Computed values

At the PBEsol+DMFT at 600 K with a U on the anions level, monoclinic CoP2O7 [P2_1/c, #14] (double counting: following, bands: pbesol, kelvin: 600, wavelength: 633) shows a paramagnet's gap in DMFT's optics of 0.3 eV, a reflectance at 633 nm by DMFT of 17 %, an absorption coefficient at 633 nm by DMFT of 8.7 per μm, a photon energy at which an insulator's absorption reaches 5 per μm by DMFT of 1.8 eV and a solar absorptance of an insulator's 200 nm film by DMFT of 59 %.
According to r2SCAN+DMFT at 600 K with a fixed double counting, Mg2Mn3Al [P63/mmc] (double counting: fixed, bands: r2scan, kelvin: 600, wavelength: 5000) has a paramagnet's gap in DMFT's optics of 0.0 eV, a reflectance at 5000 nm by DMFT of 83 %, an absorption coefficient at 5000 nm by DMFT of 26.4 per μm, a weight of the conductivity under 0.5 eV by DMFT, as a share of the bands' of 92 %, a solar absorptance of a flat surface by DMFT of 38.5 % and a daylight transmittance of a metal's 10 nm film by DMFT of 25 %.
At the r2SCAN+DMFT at 600 K with a fixed double counting level, trigonal MnCo3Ge2 [P-3m1, #164] (double counting: fixed, bands: r2scan, kelvin: 600, wavelength: 5000) shows a paramagnet's gap in DMFT's optics of 0.0 eV, a reflectance at 5000 nm by DMFT of 82 %, an absorption coefficient at 5000 nm by DMFT of 23.9 per μm, a weight of the conductivity under 0.5 eV by DMFT, as a share of the bands' of 68 %, a solar absorptance of a flat surface by DMFT of 43.7 % and a daylight transmittance of a metal's 10 nm film by DMFT of 24 %.
According to r2SCAN+DMFT at 600 K with no U on the anions, cubic BaNbO3 (double counting: following, kelvin: 600, wavelength: 633) has a paramagnet's gap in DMFT's optics of 0.0 eV and a daylight transmittance of a metal's 10 nm film by DMFT of 91 %.
At the r2SCAN+DMFT at 600 K with J = 1 eV and a fixed double counting level, cubic TiFe7 [Im-3m, #229] (j: 1.0, double counting: fixed, bands: r2scan, kelvin: 600, wavelength: 5000) shows a paramagnet's gap in DMFT's optics of 0.0 eV, a reflectance at 5000 nm by DMFT of 85 %, an absorption coefficient at 5000 nm by DMFT of 31.5 per μm, a weight of the conductivity under 0.5 eV by DMFT, as a share of the bands' of 59 %, a solar absorptance of a metal's flat surface by DMFT of 31.4 % and a daylight transmittance of a metal's 10 nm film by DMFT of 16 %.
At the r2SCAN+DMFT at 600 K with J = 1.1 eV and a fixed double counting level, cubic TbHoFe4 [F-43m, #216] (j: 1.1, double counting: fixed, bands: r2scan, kelvin: 600, wavelength: 5000) (remark: 4f levels left out) shows a paramagnet's gap in DMFT's optics of 0.0 eV, a reflectance at 5000 nm by DMFT of 84 %, an absorption coefficient at 5000 nm by DMFT of 27.8 per μm, a weight of the conductivity under 0.5 eV by DMFT, as a share of the bands' of 99 %, a solar absorptance of a metal's flat surface by DMFT of 36.3 % and a daylight transmittance of a metal's 10 nm film by DMFT of 20 %.
At the PBEsol+DMFT at 600 K with U = 4 eV and no U on the anions level, monoclinic Fe2O(BO3) [P2_1/c, #14] (u: 4.0, double counting: following, bands: pbesol, kelvin: 600, wavelength: 633) (remark: with a gap that is probably too wide) shows a paramagnet's gap in DMFT's optics of 1.7 eV, a reflectance at 633 nm by DMFT of 13 %, an absorption coefficient at 633 nm by DMFT of 1.0 per μm, a photon energy at which an insulator's absorption reaches 5 per μm by DMFT of 2.6 eV and a solar absorptance of an insulator's 200 nm film by DMFT of 21 %.
According to r2SCAN+DMFT at 600 K with a fixed double counting, MgMn2 [P63/mmc] (double counting: fixed, bands: r2scan, kelvin: 600, wavelength: 5000) has a paramagnet's gap in DMFT's optics of 0.0 eV, a reflectance at 5000 nm by DMFT of 82 %, an absorption coefficient at 5000 nm by DMFT of 24.9 per μm, a weight of the conductivity under 0.5 eV by DMFT, as a share of the bands' of 59 %, a solar absorptance of a flat surface by DMFT of 37.1 % and a daylight transmittance of a metal's 10 nm film by DMFT of 23 %.
According to r2SCAN+DMFT at 600 K with a fixed double counting, tetragonal Mn2CoB2 [P4/mbm, #127] (double counting: fixed, bands: r2scan, kelvin: 600, wavelength: 5000) has a paramagnet's gap in DMFT's optics of 0.0 eV, a reflectance at 5000 nm by DMFT of 85 %, an absorption coefficient at 5000 nm by DMFT of 30.0 per μm, a weight of the conductivity under 0.5 eV by DMFT, as a share of the bands' of 87 %, a solar absorptance of a flat surface by DMFT of 39.3 % and a daylight transmittance of a metal's 10 nm film by DMFT of 24 %.
At the PBEsol+DMFT at 600 K with no U on the anions and a fixed double counting level, triclinic Fe11O12 [P-1, #2] (double counting: fixed, bands: pbesol, kelvin: 600, wavelength: 633) (remark: as a metal, which may be false) shows a paramagnet's gap in DMFT's optics of 0.0 eV, a reflectance at 633 nm by DMFT of 25 %, a weight of the conductivity under 0.5 eV by DMFT, as a share of the bands' of 11 %, a solar absorptance of a metal's flat surface by DMFT of 73 % and a daylight transmittance of a metal's 10 nm film by DMFT of 60 %.
According to r2SCAN+DMFT at 600 K with J = 0.3 eV and a fixed double counting, orthorhombic MnFeGa [Pnma, #62] (j: 0.3, double counting: fixed, bands: r2scan, kelvin: 600, wavelength: 5000) has a paramagnet's gap in DMFT's optics of 0.0 eV, a reflectance at 5000 nm by DMFT of 85 %, an absorption coefficient at 5000 nm by DMFT of 30.0 per μm, a weight of the conductivity under 0.5 eV by DMFT, as a share of the bands' of 90 %, a solar absorptance of a metal's flat surface by DMFT of 40.5 % and a daylight transmittance of a metal's 10 nm film by DMFT of 27 %.
According to r2SCAN+DMFT at 600 K with J = 1.1 eV and a fixed double counting, Mn3Co4Ge [Im-3m] (j: 1.1, double counting: fixed, bands: r2scan, kelvin: 600, wavelength: 5000) has a paramagnet's gap in DMFT's optics of 0.0 eV, a reflectance at 5000 nm by DMFT of 81 %, an absorption coefficient at 5000 nm by DMFT of 23.5 per μm, a weight of the conductivity under 0.5 eV by DMFT, as a share of the bands' of 34 %, a solar absorptance of a metal's flat surface by DMFT of 39.1 % and a daylight transmittance of a metal's 10 nm film by DMFT of 17 %.
At the r2SCAN+DMFT at 600 K with no U on the anions and a fixed double counting level, hexagonal Ti5CuSb3 [P6_3/mcm, #193] (double counting: fixed, kelvin: 600, wavelength: 633) shows a paramagnet's gap in DMFT's optics of 0.0 eV, a reflectance at 633 nm by DMFT of 49 %, an absorption coefficient at 633 nm by DMFT of 54.6 per μm, a weight of the conductivity under 0.5 eV by DMFT, as a share of the bands' of 97 %, a solar absorptance of a metal's flat surface by DMFT of 48 % and a daylight transmittance of a metal's 10 nm film by DMFT of 32 %.
At the r2SCAN+DMFT at 600 K with a fixed double counting level, Co4Ga3Ge [Im-3m] (double counting: fixed, bands: r2scan, kelvin: 600, wavelength: 5000) shows a paramagnet's gap in DMFT's optics of 0.0 eV and a reflectance at 5000 nm by DMFT of 91 %.
At the r2SCAN+DMFT at 600 K with a fixed double counting level, monoclinic Mn3Au5 [C2/m, #12] (double counting: fixed, bands: r2scan, kelvin: 600, wavelength: 5000) shows a paramagnet's gap in DMFT's optics of 0.0 eV, a reflectance at 5000 nm by DMFT of 85 %, an absorption coefficient at 5000 nm by DMFT of 31.0 per μm, a weight of the conductivity under 0.5 eV by DMFT, as a share of the bands' of 83 %, a solar absorptance of a flat surface by DMFT of 33.7 % and a daylight transmittance of a metal's 10 nm film by DMFT of 24 %.
At the r2SCAN+DMFT at 600 K with no U on the anions level, AlTi3N2 [P63/mmc] (double counting: following, bands: r2scan, kelvin: 600, wavelength: 5000) shows a paramagnet's gap in DMFT's optics of 0.0 eV, a reflectance at 5000 nm by DMFT of 80 %, an absorption coefficient at 5000 nm by DMFT of 21.9 per μm, a weight of the conductivity under 0.5 eV by DMFT, as a share of the bands' of 97 %, a solar absorptance of a flat surface by DMFT of 41.2 % and a daylight transmittance of a metal's 10 nm film by DMFT of 24 %.
According to r2SCAN+DMFT at 600 K with no U on the anions, tetragonal sodium perruthenate (NaRuO4) [I4_1/a, #88] (double counting: following, bands: r2scan, kelvin: 600, wavelength: 633) has a paramagnet's gap in DMFT's optics of 0.0 eV, a reflectance at 633 nm by DMFT of 18 %, an absorption coefficient at 633 nm by DMFT of 2.2 per μm, a weight of the conductivity under 0.5 eV by DMFT, as a share of the bands' of 96 %, a solar absorptance of a metal's flat surface by DMFT of 79 % and a daylight transmittance of a 10 nm film by DMFT of 79.5 %.
According to r2SCAN+DMFT at 600 K with a fixed double counting, tetragonal MnCoAl2 [I4/mmm, #139] (double counting: fixed, bands: r2scan, kelvin: 600, wavelength: 5000) has a paramagnet's gap in DMFT's optics of 0.0 eV, a reflectance at 5000 nm by DMFT of 86 %, an absorption coefficient at 5000 nm by DMFT of 29.9 per μm, a weight of the conductivity under 0.5 eV by DMFT, as a share of the bands' of 63 %, a solar absorptance of a flat surface by DMFT of 47.6 % and a daylight transmittance of a metal's 10 nm film by DMFT of 32 %.
In the lab, MnAlGe (P4/nmm) shows a band gap of 0 eV (metallic, no gap). At the r2SCAN+DMFT at 600 K with a fixed double counting level, Cu2Sb-type manganese aluminum germanide (double counting: fixed, kelvin: 600, wavelength: 633) shows a paramagnet's gap in DMFT's optics of 0.0 eV and a reflectance at 633 nm by DMFT of 47 %.
According to r2SCAN+DMFT at 600 K with no U on the anions and a fixed double counting, hexagonal La2Co2Br [P-6m2, #187] (double counting: fixed, kelvin: 600, wavelength: 555) has a paramagnet's gap in DMFT's optics of 0.0 eV, a reflectance at 555 nm by DMFT of 47 %, an absorption coefficient at 555 nm by DMFT of 55.9 per μm, a solar absorptance of a metal's flat surface by DMFT of 48 % and a daylight transmittance of a metal's 10 nm film by DMFT of 30 %.
At the r2SCAN+DMFT at 600 K with no U on the anions level, triclinic NiAlO3 [P-1, #2] (double counting: following, bands: r2scan, kelvin: 600, wavelength: 633) (remark: as a metal, which may be false) shows a paramagnet's gap in DMFT's optics of 0.0 eV, a reflectance at 633 nm by DMFT of 28 % and a daylight transmittance of a 10 nm film by DMFT of 53.9 %.
Experimentally, NbN (Fm-3m) has a band gap of 0 eV (a metal, no gap). At the r2SCAN+DMFT at 600 K with no U on the anions level, NbN [Fm-3m] (double counting: following, bands: r2scan, kelvin: 600, wavelength: 633) shows a paramagnet's gap in DMFT's optics of 0.0 eV, a reflectance at 633 nm by DMFT of 90 % and a daylight transmittance of a 10 nm film by DMFT of 35 %.
As measured, V2O3 (C2/c) has a band gap of 0.6 eV (at an unstated temperature). According to r2SCAN+DMFT at 600 K with a U on the anions, monoclinic vanadium sesquioxide (double counting: following, bands: r2scan, kelvin: 600, wavelength: 633) (remark: as a metal, which may be false) has a paramagnet's gap in DMFT's optics of 0.0 eV, a reflectance at 633 nm by DMFT of 12 %, an absorption coefficient at 633 nm by DMFT of 11.7 per μm, a weight of the conductivity under 0.5 eV by DMFT, as a share of the bands' of 18 %, a solar absorptance of a metal's flat surface by DMFT of 83 % and a daylight transmittance of a metal's 10 nm film by DMFT of 79 %.
At the r2SCAN+DMFT at 600 K with a fixed double counting level, hexagonal HoFe3B2 [P6/mmm, #191] (double counting: fixed, bands: r2scan, kelvin: 600, wavelength: 5000) (remark: 4f levels left out) shows a paramagnet's gap in DMFT's optics of 0.0 eV, a reflectance at 5000 nm by DMFT of 86 %, an absorption coefficient at 5000 nm by DMFT of 33.0 per μm, a weight of the conductivity under 0.5 eV by DMFT, as a share of the bands' of 93 %, a solar absorptance of a flat surface by DMFT of 42.8 % and a daylight transmittance of a metal's 10 nm film by DMFT of 24 %.